First-principles data

Formula, Space group, System, Theory, Remark, Result, measured
rhombohedral HfSn₃S₈, R3̄m, -, GGA-PBE, -, formation energy per atom -0.63 eV/atom, -
monoclinic La₄TeS₃O₄, Cm, "ε_biax = +1% in the (100) plane, all other strains zero", GGA-PBE, -, elastic strain energy 1.920 meV/atom; avg. in-plane stress (+ = tension) 1.619 GPa, -
orthorhombic SnSiO₄, Cmmm, "biaxial ε_∥ = +1%, (010) plane", SevenNet-l3i5 (machine-learned potential), -, elastic strain energy 4.143 meV/atom; avg. in-plane stress (+ = tension) 6.402 GPa, -
trigonal ReMoS₂Te₂, P3m1, "biaxial ε_∥ = -1%, (0001) plane", PBE+D3(BJ), -, cell parameter a 3.245 Å; c-axis length 12.91 Å; mass density 8.487 g/cm^3; average nearest-neighbor distance 2.499 Å; shortest Mo–X distance (X in the first shell) 2.400 Å; longest Mo–X distance (X = first-shell neighbor) 2.703 Å, -
monoclinic InGaN₂, Cm, "biaxial ε_∥ = +1.2%, (010) plane", GGA-PBEsol, -, calculated E_g 0.29 eV, "In0.5Ga0.5N (alloy, wurtzite, P63mc): band gap 1.75 eV (film, 295 K, optical absorption)"
NiBi2SnO6, R3, -, PBEsol0, -, calculated E_g 4.46 eV, -
monoclinic Nb₂W₅, C2/m, "biaxial ε_∥ = -1%, (010) plane", GGA-PBEsol, -, average DOS within approximately ±0.2 eV of the Fermi level 0.422 states/eV per atom; elastic strain energy 5.077 meV/atom; avg. in-plane stress (+ = tension) -4.890 GPa, -
trigonal MoZrCrN₃, P3m1, cell parameters taken from HfZrCrN₃, HSE06 hybrid DFT, -, calculated E_g 0.00 eV, -
trigonal InGa₂P₃, P3m1, "biaxial ε_∥ = +1.5%, (0001) plane", GW (G0W0 from LDA), -, calculated lowest direct bandgap 1.532 eV, -
orthorhombic ZrW₂TaSi₈, C222, -, PET-OMat-S (machine-learned potential), -, lowest ω_opt(Γ) (< 0 if imaginary) 107.3 cm-1, -
orthorhombic Nb₇MoN₈, Pmm2, "biaxial ε_∥ = -1.6%, (010) plane", PET-OMat-S (machine-learned potential), -, volume per atom 10.6 Å³ per atom, -
tetragonal CoCu₂Al, P4mm, -, PW91, doubtful: it includes the strain energy of another functional's geometry, formation energy per atom -0.13 eV/atom, -
trigonal MgCdSe₂, P3m1, -, PET-OMAD-S (machine-learned potential), -, formation energy per atom -0.89 eV/atom, -
rhombohedral IrRhCo₂, R3̄m, applied [0001]–[11̄00] shear of +2.25%, GGA-PBE, -, average DOS within approximately ±0.2 eV of the Fermi level 1.437 states/eV per atom; average Fermi velocity 3.511 10⁵ m/s; spin polarization near the Fermi level -13.60 %; maximum site-projected spin moment 1.572 μ_B, -
NaLiMn4S8, F-43m, -, GGA-PBEsol, -, maximum site-projected spin moment 2.496 μ_B, -
tetragonal Cu₂CdTiSe₄, I4̄2m, -, GGA-PBEsol, -, m_e* 0.81 m₀, -
hexagonal MnFeAs, P6̄2m, "ε_biax = +1.5% in the (101̄0) plane, all other strains zero", GGA-PBE, -, maximum site-projected spin moment 3.134 μ_B; avg. in-plane stress (+ = tension) 4.893 GPa, "unstrained MnFeAs (tetragonal, P4/nmm): ordered moment 3.6 μB (for Mn, 290 K)"
tetragonal Sr₃NbHf₂O₉, P4/mmm, cell parameters taken from Sr₃NbTi₂O₉, GGA-PBEsol, doubtful, average DOS within approximately ±0.4 eV of the Fermi level 0.134 states/eV per atom, -
BeZn3S4, P3m1, -, GLLB-SC, -, m_e* 0.24 m₀, -
orthorhombic Ba₃Ti₂SnO₉, Cmmm, -, mBJ, -, m_e* 2.27 m₀, -
orthorhombic KScZr₂O₆, Amm2, -, MACE-MPA-0 (machine-learned potential), without LO-TO splitting, highest-frequency Γ mode without LO–TO splitting 772 cm-1, -
simple cubic Sb, -, -, GGA-PBEsol, -, bulk modulus B 65 GPa, Sb (R-3m): bulk modulus 41.1 GPa (298 K)
orthorhombic PdNiSn₂, Pmn2₁, -, LAK, doubtful: it includes the strain energy of another functional's geometry, formation energy per atom -0.04 eV/atom, -
Al7P3Sb4, R3m, -, PET-MAD-S 1.6+D3(BJ) (machine-learned potential), -, formation energy per atom -0.35 eV/atom, -